Relaxed structures from a DFT study of Au on Hf's site in HfSiO4 (I41/amd)

They can include metastable forms and reference structures, such as a clean host or a free molecule. Learned potentials proposed many of the starting structures, and made any amorphous part.

A periodic cell (AuHf41O168Si42, charge -2, atomic moments summing to 1 μB), relaxed in r2SCAN with forces of up to 0.11 eV/Å left:
252
Lattice="-13.1625 0 5.9708 -6.5812 -13.1625 0 3.2906 3.2906 14.927" pbc="T T T"
O -4.419 -8.227 0.421
Si -3.292 -4.937 0.747
O -6.581 -10.392 1.072
O -6.58 -12.787 1.199
O -9.863 -12.738 1.82
O -3.274 -6.137 1.845
O -3.297 -3.714 1.822
Si -6.581 -11.524 2.225
Si -6.582 -4.929 2.226
Hf -3.289 -1.644 2.24
O -1.22 -1.661 2.657
O -5.358 -1.625 2.658
O -7.935 -8.226 2.932
O -5.228 -8.227 2.932
O -11.951 -11.532 3.32
O -7.794 -11.501 3.32
O -5.368 -4.951 3.322
O -7.795 -4.95 3.321
Hf -9.872 -11.507 3.73
Hf -9.874 -4.947 3.732
Hf -3.292 -4.944 3.732
Si -6.579 -1.641 3.73
Si -6.582 -8.227 3.778
O -9.87 -2.865 4.142
O -3.292 -2.862 4.146
O -3.284 -0.427 4.145
O -9.955 -9.464 4.187
O -9.955 -6.989 4.188
O -3.208 -6.988 4.189
O -13.145 -9.446 4.809
O -13.145 -7.006 4.81
O -6.579 -2.86 4.805
O -6.584 -0.429 4.816
O -0.001 -0.429 4.806
O -6.581 -9.447 4.882
O -6.581 -7.007 4.881
Hf -13.162 -11.513 5.224
Hf -6.582 -11.501 5.224
Si -9.894 -8.227 5.234
Hf -6.584 -4.951 5.224
Hf -13.163 -4.937 5.226
Si -9.87 -1.65 5.223
Si -3.289 -1.644 5.222
O -17.654 -11.534 5.62
O -15.23 -11.513 5.644
O -11.095 -11.535 5.645
O -8.656 -11.516 5.638
O -11.095 -4.915 5.649
O -8.66 -4.932 5.641
O -4.505 -4.932 5.64
O -2.065 -4.915 5.649
O -15.188 -8.226 6.266
O -11.094 -8.226 6.337
O -8.67 -8.226 6.31
O -4.492 -8.227 6.311
O -11.083 -1.656 6.304
O -8.654 -1.648 6.303
O -4.506 -1.643 6.301
O -2.072 -1.645 6.302
Si -16.454 -11.516 6.717
Si -9.873 -11.517 6.715
Hf -13.169 -8.226 6.727
Hf -6.583 -8.226 6.722
Si -9.875 -4.931 6.72
Si -3.289 -4.931 6.718
Hf -13.162 -1.643 6.711
Hf -6.582 -1.646 6.71
O -13.156 -10.305 7.133
O -13.157 -6.151 7.136
O -6.591 -6.148 7.148
O -13.165 -3.72 7.13
O -6.59 -3.714 7.126
O -6.584 0.424 7.134
O 0.002 0.424 7.132
O -6.583 -10.305 7.153
O -16.438 -10.316 7.815
O -9.871 -10.304 7.799
O -3.29 -6.151 7.793
O -9.874 -6.147 7.802
O -9.867 -3.717 7.803
O -3.294 -3.712 7.794
O -9.876 0.422 7.791
O -3.288 0.429 7.79
Si -13.163 -11.52 8.211
Hf -16.485 -8.226 8.23
Hf -9.877 -8.225 8.208
Hf -3.288 -8.229 8.209
Si -13.162 -4.932 8.211
Si -6.59 -4.926 8.21
Hf -9.874 -1.643 8.21
Hf -3.29 -1.642 8.211
Si 0.001 1.636 8.216
O -14.372 -8.229 8.616
O -11.941 -8.227 8.644
O -7.804 -8.223 8.625
O -5.366 -8.229 8.626
O -11.94 -1.662 8.629
O -7.8 -1.649 8.619
O -5.368 -1.644 8.618
O -1.211 -1.644 8.618
O -18.53 -11.503 9.292
O -14.375 -11.524 9.293
O -11.945 -11.516 9.288
O -14.373 -4.925 9.296
O -11.944 -4.934 9.29
O -7.802 -4.925 9.294
O -5.368 -4.925 9.273
O -1.217 1.632 9.292
O 1.218 1.638 9.293
Hf -16.454 -11.507 9.702
Hf -9.871 -11.516 9.699
Si -13.171 -8.228 9.706
Si -6.586 -8.229 9.701
Hf -9.869 -4.933 9.709
Hf -3.289 -4.935 9.697
Si -13.162 -1.647 9.7
Si -6.585 -1.643 9.699
Si 0.005 -1.644 9.7
O -9.867 -9.443 10.118
O -9.868 -7.007 10.119
O -3.29 -7.026 10.108
O -9.867 -2.86 10.12
O -3.289 -2.844 10.108
O -9.868 -0.428 10.113
O -3.292 -0.419 10.087
O -16.372 -9.465 10.16
O -6.601 -9.452 10.771
O -13.167 -9.444 10.789
O -13.167 -7.01 10.786
O -6.583 -7.011 10.779
O -13.159 -2.86 10.785
O -6.584 -2.857 10.78
O -6.596 -0.422 10.771
O 0.019 -0.424 10.771
Si -16.432 -8.226 11.206
Si -9.867 -8.226 11.196
Si -3.289 -8.248 11.185
Hf -13.162 -4.934 11.193
Hf -6.565 -4.934 11.196
Si -9.867 -1.641 11.195
Si -3.29 -1.623 11.187
Hf -6.584 1.642 11.195
Hf 0.001 1.643 11.198
O -4.509 -4.936 11.538
O -2.07 -4.936 11.535
O -17.668 -11.526 11.609
O -15.231 -11.537 11.616
O -11.088 -4.936 11.604
O -8.656 -4.936 11.615
O -4.507 1.645 11.606
O -2.076 1.642 11.605
O 2.078 1.651 11.605
O -4.528 -8.309 12.23
O -4.528 -1.563 12.232
O -2.053 -1.561 12.232
O -15.225 -8.226 12.303
O -11.087 -8.228 12.27
O -8.653 -8.223 12.276
O -11.086 -1.639 12.271
O -8.653 -1.643 12.277
Si -3.288 -4.936 12.64
Hf -13.159 -8.226 12.693
Hf -6.571 -8.225 12.687
Si -9.875 -4.936 12.69
Hf -13.159 -1.643 12.682
Hf -6.57 -1.646 12.687
Hf -0.009 -1.648 12.688
Si -9.871 1.636 12.687
Si -3.291 1.642 12.689
O -13.159 -10.3 13.104
O -6.592 -10.304 13.097
O -13.15 -6.151 13.096
O -6.566 -6.149 13.098
O -13.147 -3.717 13.096
O -6.566 -3.722 13.098
O -6.589 0.432 13.098
O 0.012 0.432 13.097
O -3.288 -6.289 13.487
O -3.289 -3.582 13.487
O -16.452 -10.308 13.761
O -9.872 -10.293 13.757
O -9.891 -6.157 13.762
O -9.891 -3.715 13.761
O -9.874 0.423 13.77
O -3.29 0.439 13.777
Hf -9.868 -8.225 14.18
Hf -3.289 -8.195 14.161
Si -13.152 -4.934 14.175
Si -6.589 -4.935 14.194
Hf -9.869 -1.651 14.182
Hf -3.29 -1.676 14.161
Si -6.581 1.644 14.181
Si 0.001 1.645 14.179
O -14.372 -8.228 14.6
O -11.942 -8.224 14.59
O -7.803 -8.221 14.599
O -5.378 -8.242 14.575
O -7.803 -1.65 14.6
O -11.944 -1.646 14.588
O -5.379 -1.63 14.576
O -1.201 -1.629 14.576
O -14.377 -4.934 15.234
O -7.852 -4.935 15.218
O -11.946 -4.936 15.262
O -5.457 -4.935 15.347
O -7.799 1.643 15.258
O -5.366 1.648 15.258
O 1.215 1.64 15.26
O -1.215 1.652 15.259
Si -13.154 -8.229 15.676
Si -6.578 -8.225 15.673
Hf -9.871 -4.937 15.684
Au -3.293 -4.935 15.672
Si -6.579 -1.647 15.674
Hf -9.871 1.643 15.67
Hf -3.29 1.643 15.668
O -3.291 -2.77 16
O -16.451 -9.454 16.058
O -9.875 -9.44 16.082
O -9.88 -7.013 16.089
O -9.88 -2.858 16.087
O -9.875 -0.429 16.088
O -3.289 -0.375 16.127
O -13.141 -9.451 16.745
O -13.16 -2.86 16.748
O -6.576 -0.422 16.747
O -13.156 -7.013 16.753
O -6.598 -7.024 16.77
O -6.598 -2.847 16.771
Si -9.876 -8.23 17.167
Hf -13.174 -4.936 17.165
Hf -6.552 -4.936 17.186
Si -9.876 -1.644 17.169
Hf -6.576 1.644 17.167
O -11.093 -4.935 17.594
O -8.664 -4.935 17.566
O -8.654 1.645 17.577
O -4.508 1.66 17.583
O -15.214 -8.31 18.203
O -11.09 -8.227 18.249
O -11.092 -1.649 18.248
O -8.66 -1.633 18.247
Hf -13.171 -8.227 18.661
Si -9.864 -4.935 18.66
Si -9.87 1.649 18.66
O -13.181 -6.15 19.071
O -13.182 -3.723 19.07
O -6.572 2.856 19.071
O -9.874 0.424 19.73
O -9.869 2.853 19.748
Si -13.159 -4.936 20.166
O -11.941 -1.651 20.571

A periodic cell (AuHf41O168Si42, atomic moments summing to 0.9 μB), relaxed in r2SCAN with forces of up to 0.12 eV/Å left:
252
Lattice="-13.1625 0 5.9708 -6.5812 -13.1625 0 3.2906 3.2906 14.927" pbc="T T T"
O -4.565 -8.228 0.37
Si -3.296 -4.941 0.749
O -6.581 -10.332 1.08
O -6.581 -12.727 1.17
O -9.871 -12.734 1.824
O -3.3 -6.152 1.834
O -3.293 -3.718 1.823
Si -6.583 -11.486 2.237
Si -6.584 -4.967 2.234
Hf -3.29 -1.643 2.239
O -5.366 -1.642 2.651
O -1.214 -1.644 2.651
O -7.897 -8.23 2.845
O -5.274 -8.23 2.844
O -11.949 -11.52 3.326
O -7.798 -11.491 3.318
O -7.798 -4.962 3.316
O -5.37 -4.961 3.315
Hf -9.873 -11.511 3.734
Hf -9.875 -4.945 3.734
Hf -3.293 -4.941 3.728
Si -6.582 -1.649 3.733
Si -6.585 -8.229 3.756
O -9.873 -2.866 4.144
O -3.291 -2.861 4.14
O -3.289 -0.428 4.142
O -9.945 -9.455 4.182
O -9.945 -7 4.182
O -3.232 -6.998 4.179
O -13.183 -9.444 4.819
O -13.183 -7.017 4.819
O -6.583 -2.868 4.805
O -6.587 -0.432 4.812
O 0.001 -0.421 4.81
O -6.587 -9.443 4.865
O -6.587 -7.012 4.861
Hf -13.165 -11.519 5.229
Hf -6.583 -11.496 5.234
Si -9.909 -8.228 5.246
Hf -6.587 -4.958 5.224
Hf -13.167 -4.944 5.227
Si -9.874 -1.65 5.225
Si -3.289 -1.645 5.22
O -17.668 -11.529 5.629
O -15.243 -11.511 5.637
O -11.097 -11.529 5.647
O -8.661 -11.518 5.637
O -11.099 -4.925 5.647
O -8.665 -4.933 5.635
O -4.505 -4.931 5.63
O -2.063 -4.92 5.637
O -15.319 -8.227 6.305
O -11.121 -8.228 6.333
O -8.687 -8.227 6.319
O -4.496 -8.228 6.316
O -11.092 -1.648 6.304
O -8.659 -1.646 6.304
O -4.506 -1.644 6.301
O -2.073 -1.644 6.302
Si -16.458 -11.513 6.721
Si -9.875 -11.516 6.718
Hf -13.198 -8.231 6.727
Hf -6.591 -8.228 6.714
Si -9.878 -4.932 6.719
Si -3.287 -4.932 6.701
Hf -13.163 -1.657 6.729
Hf -6.583 -1.648 6.712
O -13.177 -10.303 7.133
O -6.585 -10.304 7.147
O -13.175 -6.154 7.133
O -6.594 -6.151 7.135
O -13.167 -3.723 7.134
O -6.592 -3.716 7.121
O -6.587 0.427 7.131
O 0.001 0.426 7.134
O -16.462 -10.301 7.806
O -9.877 -10.303 7.803
O -9.88 -6.146 7.802
O -3.284 -6.148 7.785
O -9.874 -3.717 7.8
O -3.287 -3.717 7.785
O -9.875 0.429 7.796
O -3.289 0.43 7.797
Si -13.168 -11.52 8.212
Hf -9.882 -8.224 8.216
Hf -3.293 -8.236 8.209
Si -13.167 -4.939 8.213
Si -6.591 -4.93 8.199
Hf -9.869 -1.642 8.211
Hf -3.288 -1.637 8.204
Si -0.001 1.639 8.216
Hf -16.507 -8.228 8.268
O -14.387 -8.229 8.616
O -11.957 -8.227 8.632
O -7.806 -8.227 8.626
O -5.365 -8.226 8.624
O -11.946 -1.645 8.621
O -7.796 -1.644 8.621
O -5.363 -1.645 8.619
O -1.212 -1.647 8.618
O -18.531 -11.491 9.291
O -14.381 -11.524 9.295
O -11.949 -11.516 9.29
O -14.38 -4.931 9.293
O -11.948 -4.937 9.291
O -7.8 -4.927 9.289
O -5.368 -4.928 9.265
O -1.217 1.637 9.297
O 1.216 1.637 9.296
Hf -3.283 -4.936 9.641
Hf -16.456 -11.512 9.705
Hf -9.873 -11.511 9.702
Si -13.177 -8.227 9.704
Si -6.585 -8.228 9.697
Hf -9.873 -4.934 9.702
Si -13.161 -1.638 9.704
Si -6.579 -1.642 9.699
Si 0.004 -1.645 9.699
O -9.876 -9.44 10.121
O -9.873 -7.004 10.12
O -3.287 -7.011 10.11
O -9.869 -2.861 10.117
O -3.286 -2.86 10.108
O -9.871 -0.429 10.115
O -3.291 -0.423 10.106
O -16.394 -9.456 10.151
O -13.17 -9.442 10.788
O -6.584 -9.443 10.782
O -13.171 -7.01 10.784
O -6.582 -7.011 10.778
O -13.158 -2.856 10.781
O -6.579 -2.86 10.778
O -6.578 -0.428 10.781
O 0.002 -0.43 10.781
Hf -13.165 -11.516 11.197
Si -16.439 -8.227 11.211
Si -9.87 -8.221 11.197
Si -3.289 -8.235 11.184
Hf -13.156 -4.934 11.194
Hf -6.587 -4.936 11.168
Si -9.868 -1.644 11.195
Si -3.288 -1.637 11.184
Hf -0.001 1.645 11.195
O -4.509 -4.934 11.532
O -2.059 -4.936 11.53
O -17.667 -11.525 11.61
O -15.232 -11.533 11.617
O -11.075 -4.933 11.611
O -8.64 -4.934 11.614
O -4.507 1.65 11.611
O 2.074 1.641 11.611
O -2.074 1.651 11.612
O -4.505 -8.252 12.265
O -15.231 -8.227 12.301
O -11.083 -8.219 12.28
O -8.651 -8.22 12.275
O -11.081 -1.646 12.278
O -8.649 -1.646 12.274
O -4.504 -1.623 12.266
O -2.072 -1.622 12.265
Si -3.284 -4.937 12.565
Hf -13.158 -8.226 12.693
Hf -6.579 -8.231 12.686
Si -9.857 -4.933 12.69
Hf -13.157 -1.64 12.684
Hf -6.579 -1.638 12.686
Hf 0.001 -1.641 12.685
Si -9.871 1.638 12.689
Si -3.291 1.664 12.687
O -13.158 -10.301 13.105
O -6.581 -10.301 13.101
O -13.138 -6.151 13.093
O -6.522 -6.152 13.094
O -13.136 -3.716 13.093
O -6.523 -3.719 13.094
O -6.578 0.429 13.102
O 0.001 0.43 13.101
O -3.285 -6.212 13.592
O -3.286 -3.665 13.597
O -16.452 -10.31 13.769
O -9.869 -10.288 13.77
O -9.845 -6.147 13.774
O -9.844 -3.72 13.773
O -9.869 0.424 13.773
O -3.29 0.451 13.776
Hf -3.291 -8.286 14.176
Hf -9.866 -8.22 14.183
Si -13.131 -4.934 14.168
Si -6.523 -4.936 14.166
Hf -9.866 -1.647 14.183
Hf -3.291 -1.588 14.176
Si -6.578 1.645 14.183
Si 0 1.645 14.182
O -14.375 -8.227 14.598
O -11.938 -8.225 14.597
O -7.792 -8.215 14.594
O -5.365 -8.238 14.586
O -7.791 -1.657 14.594
O -11.94 -1.646 14.594
O -5.365 -1.636 14.586
O -1.215 -1.635 14.584
O -14.356 -4.934 15.232
O -11.917 -4.936 15.255
O -7.717 -4.936 15.261
O -5.307 -4.938 15.299
Au -3.291 -4.94 15.346
O -7.795 1.641 15.263
O -5.361 1.644 15.262
O -1.217 1.647 15.26
O 1.217 1.644 15.261
Si -13.157 -8.23 15.673
Si -6.576 -8.221 15.678
Hf -9.832 -4.936 15.675
Si -6.576 -1.653 15.678
Hf -9.872 1.64 15.673
Hf -3.289 1.657 15.684
O -3.291 -2.83 16.005
O -16.451 -9.451 16.078
O -9.87 -9.438 16.09
O -9.862 -7.007 16.09
O -9.863 -2.867 16.088
O -9.869 -0.434 16.089
O -3.291 -0.433 16.096
O -13.157 -2.863 16.747
O -13.157 -9.447 16.753
O -13.155 -7.012 16.751
O -6.576 -7.01 16.763
O -6.575 -2.866 16.762
O -6.581 -0.432 16.752
Hf -13.141 -4.938 17.137
Si -9.87 -8.223 17.171
Hf -6.534 -4.938 17.229
Si -9.87 -1.651 17.169
Hf -6.581 1.638 17.167
O -11.09 -4.938 17.581
O -8.661 -4.938 17.575
O -8.656 1.638 17.582
O -4.506 1.646 17.577
O -15.235 -8.254 18.236
O -11.091 -8.223 18.245
O -11.091 -1.655 18.243
O -8.659 -1.648 18.252
Hf -13.161 -8.235 18.658
Si -9.872 -4.94 18.661
Si -9.873 1.625 18.659
O -13.214 -6.153 19.064
O -13.214 -3.721 19.063
O -6.582 2.856 19.071
O -9.878 0.416 19.742
O -9.871 2.839 19.747
Si -13.218 -4.937 20.136
O -11.952 -1.656 20.563

A periodic cell (AuHf41O168Si42, charge +2, atomic moments summing to 0.9 μB), relaxed in r2SCAN:
252
Lattice="-13.1625 0 5.9708 -6.5812 -13.1625 0 3.2906 3.2906 14.927" pbc="T T T"
Si -3.295 -4.955 0.74
O -6.653 -10.27 1.143
O -6.588 -12.676 1.158
O -9.878 -12.729 1.829
O -3.349 -6.178 1.83
O -3.288 -3.738 1.821
Si -6.602 -4.992 2.245
Hf -3.287 -1.646 2.227
Si -6.605 -11.493 2.266
O -5.367 -1.66 2.643
O -1.213 -1.628 2.636
O -5.376 -8.232 2.656
O -7.917 -8.231 2.954
O -11.961 -11.502 3.324
O -7.811 -11.483 3.343
O -5.377 -11.483 3.323
O -7.803 -4.985 3.328
O -5.374 -4.987 3.303
Hf -9.89 -11.522 3.74
Hf -9.879 -4.93 3.734
Hf -3.296 -4.913 3.726
Si -6.58 -1.654 3.729
Si -6.548 -8.228 3.854
O -9.867 -2.862 4.143
O -3.293 -2.858 4.129
O -3.298 -0.427 4.134
O -9.937 -9.444 4.166
O -9.93 -7.006 4.163
O -3.281 -7.018 4.171
O -13.229 -9.43 4.827
O -13.234 -7.027 4.815
O -6.579 -2.869 4.808
O -6.588 -0.433 4.803
O 0.005 -0.425 4.799
O -6.499 -9.455 4.874
O -6.5 -6.998 4.872
Hf -13.184 -11.529 5.222
Si -9.881 -8.224 5.238
Hf -13.17 -4.928 5.216
Hf -6.579 -4.919 5.249
Si -9.868 -1.639 5.219
Si -3.293 -1.643 5.213
Hf -6.586 -11.533 5.252
O -17.693 -11.483 5.629
O -15.26 -11.483 5.637
O -11.107 -11.512 5.643
O -8.668 -11.51 5.64
O -11.096 -4.937 5.639
O -8.656 -4.941 5.637
O -4.499 -4.927 5.621
O -2.066 -4.936 5.617
O -15.63 -8.202 6.343
O -11.105 -8.221 6.313
O -8.65 -8.224 6.297
O -4.492 -8.229 6.338
O -11.085 -1.637 6.298
O -8.652 -1.638 6.303
O -4.508 -1.641 6.294
O -2.072 -1.643 6.284
Si -16.481 -11.478 6.714
Si -9.884 -11.51 6.719
Hf -13.124 -8.226 6.688
Si -9.874 -4.935 6.716
Si -3.28 -4.936 6.699
Hf -13.158 -1.64 6.712
Hf -6.577 -1.639 6.721
Hf -6.564 -8.224 6.78
O -13.191 -10.281 7.129
O -13.178 -6.166 7.118
O -13.169 -3.721 7.118
O -6.57 -3.714 7.135
O -6.591 0.441 7.121
O 0.004 0.433 7.12
O -6.589 -10.301 7.15
O -6.569 -6.143 7.152
O -9.876 -10.291 7.797
O -16.527 -10.248 7.795
O -9.868 -6.153 7.795
O -3.285 -6.152 7.783
O -9.869 -3.715 7.791
O -3.285 -3.718 7.776
O -3.298 0.435 7.796
O -9.883 0.465 7.794
Si -13.173 -11.507 8.205
Hf -9.851 -8.223 8.224
Hf -3.275 -8.237 8.223
Si -13.166 -4.94 8.195
Si -6.568 -4.924 8.225
Hf -9.865 -1.636 8.196
Hf -3.283 -1.64 8.19
Si -0.001 1.638 8.217
Hf -16.342 -8.217 8.341
O -14.341 -8.228 8.596
O -11.931 -8.231 8.602
O -7.786 -8.213 8.635
O -5.361 -8.231 8.635
O -5.358 -1.65 8.615
O -11.945 -1.627 8.603
O -7.789 -1.634 8.623
O -1.209 -1.612 8.584
O -14.394 -11.503 9.279
O -11.955 -11.508 9.282
O -14.389 -4.958 9.268
O -11.947 -4.94 9.272
O -7.785 -4.923 9.298
O -5.351 -4.927 9.309
O -1.219 1.633 9.291
O 1.22 1.64 9.288
Hf -3.268 -4.936 9.649
Hf -16.463 -11.536 9.705
Si -13.121 -8.232 9.7
Si -6.572 -8.219 9.72
Hf -9.861 -4.931 9.693
Si -13.158 -1.639 9.685
Si -6.569 -1.645 9.7
Si 0.008 -1.622 9.659
Hf -3.293 1.642 9.698
O -16.437 -9.434 10.143
O -9.862 -9.442 10.112
O -9.859 -7.01 10.111
O -3.322 -7.021 10.115
O -9.862 -2.859 10.099
O -3.235 -2.866 10.088
O -9.866 -0.429 10.103
O -3.316 -0.432 10.111
O -13.157 -9.447 10.771
O -6.596 -9.444 10.782
O -13.152 -7.013 10.76
O -6.558 -7 10.793
O -13.16 -2.861 10.751
O -6.57 -2.858 10.786
O -6.551 -0.431 10.784
O 0.018 -0.419 10.76
Si -3.296 -8.26 11.174
Si -16.44 -8.227 11.242
Si -9.857 -8.226 11.192
Hf -13.149 -4.935 11.165
Hf -6.559 -4.927 11.201
Si -3.267 -1.659 11.171
Si -9.861 -1.649 11.183
Hf -6.577 1.641 11.191
Hf 0.006 1.656 11.188
O -2.025 -5.062 11.475
O -17.664 -11.529 11.602
O -15.231 -11.529 11.599
O -11.068 -4.934 11.586
O -8.628 -4.934 11.606
O -4.455 -4.809 11.643
O -4.503 1.646 11.607
O -2.069 1.642 11.607
O 2.08 1.64 11.6
O -4.518 -8.322 12.243
O -15.214 -8.226 12.289
O -11.077 -8.231 12.266
O -8.645 -8.225 12.274
O -4.452 -1.74 12.301
O -11.078 -1.646 12.258
O -8.643 -1.647 12.264
O -2.051 -1.591 12.25
Si -3.188 -5.113 12.589
Hf 0.027 -1.605 12.635
Hf -13.143 -8.234 12.685
Hf -6.574 -8.236 12.691
Si -9.855 -4.936 12.67
Hf -13.155 -1.643 12.663
Hf -6.577 -1.65 12.683
Si -9.864 1.637 12.681
Si -3.284 1.661 12.679
O -13.155 -10.312 13.093
O -6.59 -10.301 13.1
O -13.136 -6.157 13.057
O -6.531 -6.154 13.102
O -13.139 -3.714 13.055
O -6.552 -3.722 13.113
O -6.56 0.416 13.097
O 0.011 0.435 13.094
O -3.344 -6.305 13.593
O -2.665 -3.823 13.637
O -16.444 -10.307 13.755
O -9.863 -10.303 13.775
O -9.855 -6.15 13.755
O -9.852 -3.724 13.756
O -9.86 0.422 13.761
O -3.287 0.435 13.767
Hf -3.309 -8.254 14.136
Si -13.141 -4.935 14.119
Hf -3.26 -1.566 14.143
Hf -9.861 -8.226 14.171
Si -6.548 -4.945 14.175
Hf -9.861 -1.647 14.167
Si -6.57 1.635 14.175
Si 0.001 1.648 14.178
O -14.365 -8.228 14.588
O -11.933 -8.24 14.576
O -7.798 -8.216 14.598
O -5.373 -8.236 14.587
O -1.715 -4.464 14.59
O -7.776 -1.658 14.583
O -5.339 -1.666 14.582
O -11.934 -1.63 14.56
O -1.216 -1.65 14.578
O -14.359 -4.934 15.184
O -11.928 -4.939 15.207
O -7.762 -4.949 15.262
O -5.367 -4.926 15.325
O -7.786 1.633 15.255
O -5.351 1.63 15.254
O -1.218 1.632 15.257
O 1.216 1.649 15.258
Hf -9.871 -4.943 15.638
Si -13.145 -8.243 15.661
Si -6.582 -8.22 15.677
Si -6.562 -1.662 15.667
Hf -9.865 1.632 15.66
Hf -3.289 1.656 15.687
O -3.384 -2.918 16.031
O -16.439 -9.461 16.053
O -9.872 -9.448 16.091
O -9.87 -7.013 16.074
Au -3.469 -4.966 16.06
O -9.864 -2.877 16.076
O -3.282 -0.504 16.068
O -9.852 -0.442 16.071
O -13.143 -9.457 16.741
O -13.132 -7.022 16.729
O -13.167 -2.85 16.679
O -6.563 -0.446 16.75
O -6.579 -7.001 16.762
O -6.579 -2.879 16.755
Hf -13.137 -4.935 17.048
Si -9.858 -1.655 17.15
Si -9.88 -8.223 17.163
Hf -6.682 -4.938 17.209
Hf -6.582 1.636 17.158
O -11.099 -4.967 17.532
O -8.693 -4.939 17.587
O -8.65 1.631 17.573
O -4.5 1.622 17.569
O -15.23 -8.289 18.207
O -11.096 -8.222 18.245
O -8.654 -1.665 18.244
O -11.077 -1.634 18.226
Hf -13.174 -8.23 18.644
Si -9.928 -4.943 18.649
Si -9.868 1.631 18.65
O -13.067 -3.675 18.914
O -13.242 -6.133 19.024
O -6.575 2.865 19.065
O -9.873 0.418 19.734
O -9.867 2.838 19.743
Si -13.279 -4.845 19.975
O -11.951 -1.668 20.558

A periodic cell (AuHf15O64Si16, charge +3), relaxed in HSE06 with forces of up to 0.28 eV/Å left:
96
Lattice="6.5812 -6.5812 5.9708 6.5812 6.5812 5.9708 -6.5812 -6.5812 5.9708" pbc="T T T"
O -1.202 -1.662 2.651
O 1.221 -1.642 2.667
Si 0 -1.651 3.728
Hf 3.285 1.626 3.745
O 3.371 -2.852 4.14
O 3.346 -0.434 4.159
O -0.019 -2.841 4.835
O -0.027 -0.458 4.827
Hf -0.01 -4.919 5.247
Si 3.392 -1.651 5.211
O -4.525 -4.905 5.647
O 2.074 -4.879 5.634
O 4.5 -4.935 5.627
O 2.095 1.625 5.65
O 4.53 1.618 5.635
O -2.095 -4.905 5.655
O 2.173 -1.658 6.302
O 4.608 -1.611 6.346
Si -3.313 -4.904 6.73
Si 3.293 -4.912 6.707
Hf 0.099 -1.657 6.672
Si 3.316 1.628 6.721
Hf 6.611 4.963 6.746
O 0.04 -6.136 7.124
O 6.577 -6.065 7.142
O -0.038 -3.7 7.144
O 6.572 -3.625 7.142
Au 6.472 -1.634 7.146
O 6.479 0.363 7.128
O 6.584 2.788 7.121
O -3.299 -6.123 7.809
O 3.288 -6.127 7.775
O -3.344 -3.683 7.816
O 3.324 -3.694 7.791
O 3.322 0.408 7.799
O 3.329 2.842 7.795
Hf 3.314 -8.225 8.146
Hf -3.272 -8.217 8.212
Si 0.009 -4.933 8.203
Si 6.581 -4.888 8.246
Si 6.555 1.621 8.242
Hf 3.226 -1.637 8.254
O 1.241 -8.356 8.534
O -1.178 -8.1 8.643
O 1.23 -1.656 8.611
O -1.139 -1.643 8.593
O 7.818 -1.64 8.597
O 5.397 -1.712 8.752
O -1.179 -4.995 9.315
O 1.218 -4.874 9.281
O 5.373 -4.884 9.313
O 7.791 -4.91 9.312
O 5.355 1.629 9.316
O 7.776 1.613 9.292
Si 0.054 -8.428 9.607
Hf 3.3 -4.901 9.686
Si 0.044 -1.641 9.712
Hf 3.266 1.642 9.71
Hf 9.868 1.659 9.704
Si 6.677 -1.66 9.828
O 3.251 -6.982 10.033
O 3.141 -9.428 10.105
O 9.924 -2.855 10.145
O 3.312 -2.835 10.128
O 3.312 -0.437 10.127
O 9.886 -0.442 10.138
O -0.112 -9.617 10.594
O 0.518 -7.141 10.688
O 6.668 -2.877 10.828
O 0.016 -2.85 10.786
O 0.031 -0.462 10.802
O 6.635 -0.424 10.801
Hf -0.02 -11.55 11.148
Si 3.109 -8.169 11.067
Hf 6.578 -4.965 11.228
Hf 0.016 -4.842 11.162
Si 3.311 -1.635 11.223
Si 9.912 -1.644 11.225
O 4.488 -4.972 11.618
O 2.063 -4.945 11.613
O 1.333 -7.81 11.657
O 4.064 -8.212 12.324
O 2.094 -1.644 12.291
O 4.531 -1.643 12.287
O 8.686 -1.641 12.262
O 11.128 -1.64 12.282
Si 3.276 -4.957 12.7
Hf 6.605 -1.648 12.72
O 6.589 -6.199 13.076
O 6.534 -3.757 13.122
O 3.199 -6.185 13.77
O 3.301 -3.736 13.776
Si 6.565 -4.995 14.171
Hf 3.462 -8.218 14.321
O 5.34 -5.088 15.221
O 7.79 -5.024 15.229
